Computed values

Crystal  Space group  Case  Functional  Remark  Maximum zone-center phonon frequency (no LO-TO splitting) [cm-1]  measured
anatase TiO2  I41/amd  +1% uniaxial strain along [110]  DFT (r2SCAN)  without LO-TO splitting  635  unstrained TiO2 (anatase, I41/amd): highest zone-centre phonon = 639 cm⁻¹ (powder, Raman)